First-principles data

compound  space group  case  method  remark  result  experimental value
SnSi2O6  C222  -2.4% uniaxial strain along [010]  rigid-ion Morse (force field)  -  volume 16.7 A^3/atom  -
Al13Os4  C2/m  -  PBE  -  volume 15.5 A^3/atom  -
MnFePtNi  Cmmm  -  r2SCAN  doubtful: it includes the strain energy of another functional's geometry  ΔE_f -0.15 eV per atom  -
WVS4  P-6m2  -  PBE+D3(BJ)  -  density of electronic states g(E) within roughly 0.2 eV on either side of the Fermi level 0.312 states/eV per atom; spin polarization near E_F -36.21 %; maximum local spin moment 0.678 Bohr magnetons  -
WTaS2Se2  P-6m2  +1.12% shear strain between [11-20] and [0001]  PBE+D3(BJ)  -  density of electronic states g(E) within roughly 0.2 eV on either side of the Fermi level 0.450 states/eV per atom; E(ε) − E(0) 0.134 meV atom⁻¹; shear component of the stress tensor 0.180 GPa  -
orthorhombic rubidium dihydrogen phosphate  -  -  PBE  -  ΔE_f -1.83 eV per atom  RbH2PO4 (I-42d): formation enthalpy = -1562.9 kJ/mol (298 K)
YRe2SiC  Cmcm  +2% equibiaxial strain in (001)  PBE  -  volume 16.0 A^3/atom  -
ScGeSe2I  I-4m2  -  PBEsol  -  volume 29.4 A^3/atom  -
WHfO4  Cmmm  -  r2SCAN  -  density of electronic states g(E) within roughly 0.2 eV on either side of the Fermi level 0.688 states/eV per atom  -
lithium calcium silicate  P-3m1  -  LDA  -  volume 10.6 A^3/atom  Li2CaSiO4 (I-42m): volume = 10.33 Å³/atom (diffraction)
ZrGe3O8  C222  -1% biaxial strain in the (100) plane  PBEsol  -  E(ε) − E(0) 1.857 meV atom⁻¹; average in-plane stress (σ_xx + σ_yy)/2 (tensile > 0) -2.431 GPa  -
perovskite potassium zinc fluoride  -  -  PET-OMat-S (machine-learned potential)  -  G_VRH 32.42 GPa; Young's modulus E in the Hill approximation 84.35 GPa; elastic modulus C11 118.0 GPa; elastic modulus C12 46.91 GPa; elastic modulus C44 30.48 GPa; Voigt-Reuss-Hill Poisson ratio ν_VRH 0.301  shear modulus = 39.2 GPa (cubic perovskite, 295 K, Hill average of measured single-crystal elastic constants, ultrasonic pulse), C11 = 134.5 GPa, C12 = 52.7 GPa, C44 = 38.1 GPa, Poisson's ratio = 0.289 (perovskite, 295 K, Hill average of measured single-crystal constants, ultrasonic pulse)
cubic perovskite lanthanum aluminate  -  +3% [110] uniaxial strain  PBE  -  crystal density 6.265 g/cc; nearest-neighbor distance averaged over all atoms 2.070 Å; distance from aluminum to the closest atom in its first coordination shell 1.891 Å; d_max from Al to its first coordination shell 1.936 Å; mean transverse strain ε_trans -0.608 %  unstrained LaAlO3 (rhombohedral perovskite, R-3c): density = 6.51 g/cm³
InGaO3 II  -  +2% equibiaxial strain in (0001)  rev-vdW-DF2  -  CBM effective mass 0.18 m₀  -
Ba2ZrTiO6  Fm-3m  +3% [001] uniaxial strain  LDA  -  CBM effective mass 0.59 m₀  -
Zn4SSe2Te  Pmm2  -1% [100] uniaxial strain  PBEsol  -  volume 22.7 A^3/atom  -
ordered Sn0.5Si0.5O2  P2  -0.8% equibiaxial strain in (100)  HSE06  -  calculated VBM–CBM gap 4.01 eV  -
TiSiC2  R3m  -  PBEsol  -  lattice parameter a 3.168 Å; unit-cell parameter c 15.98 Å; crystal density 3.583 g/cc; nearest-neighbor distance averaged over all atoms 1.927 Å  -
InSe  Pnnm  -  SCAN  -  calculated VBM–CBM gap 0.56 eV  InSe (phase not stated): band gap = 1.2 eV (direct, bulk)
K2FeGaAs2  Cmce  -  PBE  -  lattice parameter a 11.72 Å; unit cell dimension b 21.83 Å; unit-cell parameter c 5.698 Å  -
NaZnHF2  Pmmm  -  LDA  -  ΔE_f -1.91 eV per atom  -
Sc5GaN6  P4/mmm  -  PBEsol  -  volume 11.0 A^3/atom  -
Nb6InSi  Pm-3  -  PBEsol  -  ΔE_f -0.20 eV per atom  -
Sn3Si2GeSe12  P1  -  mBJ  -  calculated VBM–CBM gap 1.47 eV  -